Simulation summary

HfZr3Al2C2 [P3m1], neutral Al self-interstitial, 32 atoms/cell; DFT (PBEsol); electronic DOS in a window of about ±0.4 eV centered on the Fermi energy 0.332 states/eV per atom
Zr8C3N2 [C2/m]; PET-OMat-S (machine-learned potential); bulk modulus B 155 GPa
Mo2RuTe4 [P1], neutral Te-on-Mo antisite (site 3 of 4), 28-atom cell, from the pure elements; DFT (PBEsol); formation energy E_f 3.4 eV
Ag3Al4 [R3m]; SCAN (remark: doubtful); electronic DOS in a window of about ±0.4 eV centered on the Fermi energy 0.276 states/eV per atom
Ag2HgGeSSe3(0 1 0) slab [Cm], 16.6 Å slab; DFT (PBEsol); ionization potential (IP) 5.7 eV
Mg3Cd3Zn2O8 [Amm2], neutral Mg vacancy (site 2 of 3), 32 atoms/cell; LC-ωPBE; net μ_spin per cell 2 μB
Co2PdNi [P-6m2], (11-20) surface, 5.1 Å film; DFT (PBEsol); surface energy σ 2.3 J/m²
TiFe2Al5 [I4/mmm]; EAM (force field); Hill shear modulus 34.13 GPa; VRH-averaged elastic modulus E 90.27 GPa; stiffness matrix element C11 130.5 GPa; stiffness matrix element C12 76.15 GPa; stiffness matrix element C13 68.54 GPa; stiffness matrix element C33 92.51 GPa
Zr4Co7Ge6 [Im-3m]; DFT (r2SCAN); unit-cell parameter a 7.826 Å
ZnIn2S4, sheet; DFT (r2SCAN) (remark: doubtful); electron affinity (EA) 4.1 eV
TiCo5Al4 [P4/mmm]; MACE-MPA-0 (machine-learned potential) (remark: without LO-TO splitting); ω_max(Γ) 377 cm-1
Nb3Te5 [P1], neutral Te vacancy (site 8 of 10), 32-atom cell; r2SCAN-L; calculated highest occupied to lowest unoccupied eigenvalue gap 0.000 eV
NbAu4Ag [P4/mmm]; DFT (PBEsol); average volume per atom 17 Å^3/atom
BaCaZnSb2 [Cmc21], Ge substituting for Sb (8-fold site), 1 in 12; PBEsol+D3 (remark: doubtful: it includes the strain energy of another functional's geometry); energy of substitution 1.0 eV
Zr2Ir2NiCuAl2 [P-4m2]; DFT (LDA); electronic DOS in a window of about ±0.4 eV centered on the Fermi energy 0.640 states/eV per atom
Ag3Al5 [P3m1], Zn substituting for Al (site 6 of 10), 10% Zn; DFT (r2SCAN); unit-cell parameter a 2.905 Å; cell parameter along the c axis 35.79 Å; mean dopant-site bond length (CN = 12) 2.834 Å; relative variation of the volume per atom -0.449 %
Ba3Lu2O6(1 0 1) slab [I4/mmm], 4.2 Å slab; WC; electron affinity (EA) 0.4 eV
anti-CdI2-type Ta2C, Ru atom occupying a Ta lattice site, site fraction 1/18; hybrid DFT (HSE06); energy of substitution 1.9 eV
InAuSb2(11-20) slab [P3m1], 6.4 Å slab; PBEsol+D3(BJ); electron affinity (EA) 4.5 eV
Ti2PtSiGe [Pmc2_1]; GAM; electronic DOS in a window of about ±0.4 eV centered on the Fermi energy 0.639 states/eV per atom; energy relative to the composition-weighted average of Ti2PtSi2 and Ti2PtGe2 in their P4/mbm forms 9.383 meV per atom
HgBi2(10-10) slab [P-3m1], 11.7 Å slab; DFT (r2SCAN); electronic DOS in a window of about ±0.2 eV centered on the Fermi energy 0.489 states/eV per atom
VNbW2O10 [P4mm], neutral O vacancy (next to 1 V and 1 W), 28-atom supercell, referenced to the pure elements; DFT (PBEsol) (remark: doubtful); formation energy E_f 3.7 eV
Pt7In [Fm-3m], Cd atom occupying an In lattice site, site fraction 1/8; DFT (r2SCAN); electronic DOS in a window of about ±0.4 eV centered on the Fermi energy 1.099 states/eV per atom
CdMg4ZnTe6 [Cm]; DFT (PBEsol); formation energy from the elements -0.7 eV per atom
orthorhombic GdAlO3, Cd atom occupying an Al lattice site, site fraction 1/8; hybrid DFT (HSE06); calculated widest gap in the density of states around EF 5.625 eV; net μ_spin per cell 57 μB; highest spin magnetic moment among all atomic sites 6.939 μB; vs observed: undoped GdAlO3 (Pnma): optical gap 7.08 eV (host exciton energy)
MgCd3S3Se [P3m1]; hybrid DFT (HSE06); unit-cell parameter a 4.177 Å; cell parameter along the c axis 13.59 Å; calculated density 4.342 g cm⁻³; avg. NN distance rNN 2.543 Å; minimum atomic pair distance r_min 2.504 Å
Zr2TiS4Se2 [Cm]; rVV10; directional harmonic mean hole mass ⟨1/mh*⟩⁻¹ 0.268 m0
PdCu3(0001) slab [P6_3/mmc], 8.4 Å slab; r2SCAN+D3(BJ); WF 4.8 eV
CuAlSeS [Cc]; MS2; directional harmonic mean hole mass ⟨1/mh*⟩⁻¹ 0.625 m0
IrAl2 [P-62m]; DFT (PBEsol); lowest zone-centre optic mode frequency (negative when imaginary) 95.34 cm-1
ScAg3Zn2 [P6_3/mmc]; DFT (PBEsol); average volume per atom 17 Å^3/atom
Sc4Ni2ZnGa(10-10) slab [R-3m], 3.9 Å slab; DFT (PBEsol); surface energy σ 1.5 J/m²